Mo2ZrN3 (P4/nmm) / r²SCAN+SOC / theoretical band gap 0.00 eV
Mg2Hg2Sr (I4/mmm) / HSE12s / theoretical band gap 0.00 eV
Cu2Ba2STeSe (Cm) / DFT-HSE06 / theoretical band gap 1.84 eV
VYSe4 (I4_1/a) / PBE0-1/3+SOC / theoretical band gap 2.09 eV
Ti4GeC2P (P-6m2) / LAK / theoretical band gap 0.00 eV
Al2NP (Pmc2_1), ε_[010] = -4.5%, uniaxial / DFT-HSE06 / theoretical band gap 1.72 eV
GaHgSeI (P3m1) / HSE06+D3 / theoretical band gap 1.51 eV
Ag (Fm-3m), +1% uniaxial strain along [110] / WC / theoretical band gap 0.00 eV; vs observed: unstrained Ag (Fm-3m): band gap 0 eV (a metal, no gap)
AlNiFeTi (F-43m), +4.5% (001) biaxial strain / DFT-PBEsol / theoretical band gap 0.00 eV
W5Ta2 (I4/mmm) / DFT-HSE06 / theoretical band gap 0.00 eV
PH4Br (P4/nmm), [100], [001] shear strain component = +4.5% / r²SCAN+D3(BJ) / theoretical band gap 4.60 eV
Gd3CuAg2O6 (C2/m) / DFT-HSE06 / theoretical band gap 3.61 eV
Be4AgLiNa2Sb4 (C2/m) / DFT-HSE06 / theoretical band gap 0.94 eV
FeAu (P4/nmm) / DFT-PBEsol / theoretical band gap 0.00 eV
In2Se (P-3m1), same cell size and shape as In2Te / HSEsol+SOC / theoretical band gap 0.00 eV
YRuCu (Imma), +2% biaxial strain in the (001) plane, other dimensions held / DFT-PBEsol / theoretical band gap 0.00 eV